DFT results

PbRu2SnO6 in P4/mmm, at 8 GPa; PBEsol (remark: doubtful: the k-mesh, or the interpolation on it, may be too coarse); N(E) within ~0.2 eV of E_F: 0.911 states/eV per atom
beta-antimony tetroxide; HSEsol; calculated min. direct gap: 3.373 eV; vs observed: SbO2 (Pna21): band gap = 3.26 eV (powder, UV-vis absorption at room temperature)
CoNiSi4 in R-3m, -2% biaxial strain in the (10-10) plane; PBEsol; N(E) within ~0.4 eV of E_F: 0.197 states/eV per atom; strain energy: 10.83 meV/atom; average in-plane normal stress (+ tensile, − compressive): -6.999 GPa
WMoS2Se2 in P3m1; LDA; calculated min. direct gap: 1.444 eV; vs observed: WMoS2Se2 (alloy, P63/mmc): optical gap = 1.74 eV (nanostructure, UV-Vis absorbance)
zinc indate in Pnma, +2.4% uniaxial strain along [100]; HSE06@PBE; calculated min. direct gap: 2.052 eV
PbMgS2 in P3m1; r2SCAN+rVV10; calculated VBM–CBM gap: 1.37 eV
inverse perovskite Ca3PbO; LDA; V/N: 21.4 Å³/atom; vs observed: volume = 22.77 Å³/atom (diffraction)
Heusler Co2FeIn in Fm-3m; revPBE; formation enthalpy: 0.06 eV per atom
zincblende zinc sulfide, -1.6% uniaxial strain along [001]; PBE; V/N: 20.1 Å³/atom; vs observed: unstrained ZnS (F-43m): volume = 19.78 Å³/atom (diffraction)
Sn2GeSi5 in P3m1; PET-MAD-S 1.6 (machine-learned potential); lowest q = 0 optical phonon frequency ν_opt (minus sign if imaginary): 39.07 cm^-1
titanium disulfide, 2D sheet; r²SCAN (remark: doubtful); lowest q = 0 optical phonon frequency ν_opt (minus sign if imaginary): 114.1 cm^-1
graphite (carbon) in P63/mmc, +0.5% biaxial strain in the (0001) plane; r2SCAN+rVV10; lowest q = 0 optical phonon frequency ν_opt (minus sign if imaginary): 47.37 cm^-1